Compound  Symmetry  Case  Method  Remark  Result  experimental value
Mo2S3Te  Imm2, no. 44  -  MACE-MPA-0+D3(BJ) (machine-learned potential)  -  cell volume per atom 19.5 Å3/atom  -
rock-salt ZnO  Fm-3m  -  WC  -  calculated energy band gap 0.86 eV  ZnO (P63mc): band gap 3.25 eV (direct)
Y2Se3 (yttrium(III) selenide)  R-3m, no. 166  in the unit cell of Bi2Se3  LDA  without LO-TO splitting  highest Γ-point phonon frequency 218 cm⁻¹  -
TiSnPb2O6  P4mm, no. 99  uniaxial [110] strain of +2.4%  PBE  -  lattice parameter a 5.727 Å; cell parameter along the c axis 4.238 Å; mass per unit volume 8.090 g/cm³; mean nearest-neighbor separation 2.069 Å; min. Pb–1NN distance 2.546 Å; longest Pb bond length in the first coordination shell 2.915 Å  -
Ge2InGaTe5  P3m1, no. 156  -  LDA  -  cell volume per atom 26.9 Å3/atom  -
NbGe  F-43m  -  rev-vdW-DF2  -  calculated energy band gap 0.00 eV  -
rutile-type ZrO2  P42/mnm  -  rigid-ion Morse (force field)  without LO-TO splitting  highest Γ-point phonon frequency 929 cm⁻¹  ZrO2 (monoclinic, P21/c): highest zone-centre phonon 757 cm⁻¹ (highest Raman-active mode, Raman spectroscopy)
Nb3TiC2N2  R3m, no. 160  -  PET-OMat-S (machine-learned potential)  -  minimum optical phonon frequency ω_min at the Γ point (imaginary modes negative) 97.09 cm⁻¹  -
Bi3ScO6  R3, no. 146  -  TPSS  doubtful: it includes the strain energy of another functional's geometry  E_f -1.81 eV/atom  -
NbSi3C4  P3m1, no. 156  -  GFN1-xTB (tight binding)  -  N(E) within ~0.2 eV of EF 0.593 states/eV per atom; shear modulus (VRH average) 83.35 GPa; VRH-averaged elastic modulus E 215.2 GPa; c11 314.2 GPa; c12 119.2 GPa; c13 85.45 GPa  -
AlGa2InO6  Cm, no. 8  +1.5% isotropic strain within the (100) plane  PBE0@PBE  -  calculated smallest direct gap 4.457 eV  -
LaRh3B  Pm-3m  -  PBEsol  -  lattice parameter a 4.224 Å; mass per unit volume 10.10 g/cm³; mean nearest-neighbor separation 2.287 Å; min. B–1NN distance 2.112 Å; longest B bond length in the first coordination shell 2.112 Å  a = 4.256 Å (diffraction)